DFT results

As measured, unstrained TiPd3 (Pm-3m) has a = 3.82 Å (diffraction).
Task: estimate the DFT-r2SCAN result for L12 TiPd3 (Pm-3m) (ε_[111] = -1.2%, uniaxial).
Answer: cell length a 3.891 Å, ρ 10.35 g/cm3, average nearest-neighbor distance ⟨d_NN⟩ 2.737 Å, shortest Ti–neighbor distance in the first coordination shell 2.737 Å, distance from Ti to its farthest first-shell neighbor 2.765 Å and avg. transverse strain ε_T 0.314 %

Task: estimate the DFT-r2SCAN result for ZnPbTi4N2 (P-6m2).
Answer: cell length a 3.099 Å, lattice parameter c 13.50 Å, ρ 7.278 g/cm3, average nearest-neighbor distance ⟨d_NN⟩ 2.295 Å, shortest Ti–neighbor distance in the first coordination shell 2.086 Å and distance from Ti to its farthest first-shell neighbor 2.102 Å

Task: estimate the PBE+U result for CaSmCrO4 (Cmc21).
Answer: cell length a 5.391 Å, b-axis lattice constant 11.79 Å and lattice parameter c 5.618 Å

Q: What does DFT-r2SCAN give for NbMoAuAl5 (Pmm2)?
A: The cell length a is 3.719 Å, the b-axis lattice constant is 3.812 Å, the lattice parameter c is 8.792 Å, the ρ is 6.937 g/cm3 and the average nearest-neighbor distance ⟨d_NN⟩ is 2.668 Å.

Q: What does DFT-HSE06 give for BaMg2P2O8 (P-3) ((0001) biaxial strain, ε = -1%)?
A: The cell length a is 5.280 Å, the lattice parameter c is 8.167 Å, the ρ is 3.166 g/cm3, the average nearest-neighbor distance ⟨d_NN⟩ is 1.676 Å, the shortest O–neighbor distance in the first coordination shell is 1.505 Å and the distance from O to its farthest first-shell neighbor is 1.540 Å.

When unstrained ZrP2O6H2 (P-3m1) is measured, a = 5.418, c = 5.579 Å (diffraction).
Q: What does HSE06+D3 give for ZrP2O6H2 (P-3m1) ((0001) biaxial strain, ε = -1.6%)?
A: The cell length a is 5.356 Å, the lattice parameter c is 5.658 Å, the ρ is 2.967 g/cm3, the average nearest-neighbor distance ⟨d_NN⟩ is 1.516 Å, the shortest P–neighbor distance in the first coordination shell is 1.391 Å and the distance from P to its farthest first-shell neighbor is 1.510 Å.

Task: estimate the DFT-PBEsol result for RuNi2Pt2Pd (P4/mmm) ((001) biaxial strain, ε = +2%).
Answer: cell length a 2.744 Å, lattice parameter c 10.63 Å, ρ 14.83 g/cm3, average nearest-neighbor distance ⟨d_NN⟩ 2.609 Å, shortest Ru–neighbor distance in the first coordination shell 2.698 Å and distance from Ru to its farthest first-shell neighbor 2.744 Å

Task: estimate the DFT-PBEsol result for Ba2Se3 (P-1).
Answer: cell length a 5.096 Å, b-axis lattice constant 5.121 Å, lattice parameter c 6.619 Å, ρ 5.194 g/cm3 and average nearest-neighbor distance ⟨d_NN⟩ 2.895 Å

Task: estimate the r2SCAN+rVV10 result for CaInI3 (R3m).
Answer: cell length a 8.549 Å, lattice parameter c 10.91 Å, ρ 3.863 g/cm3, average nearest-neighbor distance ⟨d_NN⟩ 3.103 Å and closest interatomic contact involving indium 3.313 Å

Measurements on O2 (solid) at ambient pressure find a density of 1.512 g/cm³ (30 K).
Task: estimate the HSE06+D3 result for O (P42/mnm) (at 8 gigapascals).
Answer: cell length a 3.958 Å, lattice parameter c 3.066 Å, ρ 2.213 g/cm3, average nearest-neighbor distance ⟨d_NN⟩ 1.204 Å, shortest O–neighbor distance in the first coordination shell 1.204 Å and distance from O to its farthest first-shell neighbor 1.204 Å

Task: estimate the DFT-PBEsol result for ordered Hg0.5Zn0.5S0.5Se0.5 (R3m) ((0001) biaxial strain, ε = -3%).
Answer: cell length a 3.912 Å, lattice parameter c 20.76 Å, ρ 6.827 g/cm3, average nearest-neighbor distance ⟨d_NN⟩ 2.410 Å, shortest Hg–neighbor distance in the first coordination shell 2.483 Å and distance from Hg to its farthest first-shell neighbor 2.609 Å

Task: estimate the DFT-r2SCAN result for MgAg5 (P-62m).
Answer: cell length a 5.042 Å, lattice parameter c 4.743 Å, ρ 8.964 g/cm3 and average nearest-neighbor distance ⟨d_NN⟩ 2.907 Å